crystal	space group	case	method	volume per atom [Å3/atom]	measured
Cd2In2O5	Ima2, no. 46	-	r2SCAN	13.7	-
Bi8MgGe7Se20	Cm, no. 8	non-spin-polarized	r2SCAN+rVV10	26.1	-
Sb2O2(SO4)	C2/c, no. 15	-	HSE06	15.3	-
1T-MoS2	P-3m1, no. 164	-	optB86b-vdW	17.6	MoS2 (R3m): volume 17.68 Å³/atom (diffraction)
Tb(SO3)Cl	Pnma, no. 62	-	r2SCAN+rVV10	17.6	-
PrFe4B4	P42/n, no. 86	-	r2SCAN	11.0	-
Zn15SnTa8N24	P1	-	HSE06	12.9	-
antiperovskite Mg3SbN	-	-	r2SCAN+rVV10	16.3	-
ThAl3	P63/mmc	-	PBEsol	20.8	-
W15Mo16Fe	F-43m	-	r2SCAN	15.7	-
beta-CaB4O7	-	-	HSE06	8.1	-
TiGeTe6	C2/m	-	r2SCAN+rVV10	29.8	-
Tl24CaZn7Cl40	I-4m2, no. 119	-	HSEsol	27.6	-
RbBC4N4	I41/a, no. 88	-	r2SCAN+rVV10	19.9	-
Sr8MnHf7N16	C2/m, no. 12	-	r2SCANh	14.0	-
NaSr7Cu8O16	I4/mmm, no. 139	-	r2SCAN+U	13.0	-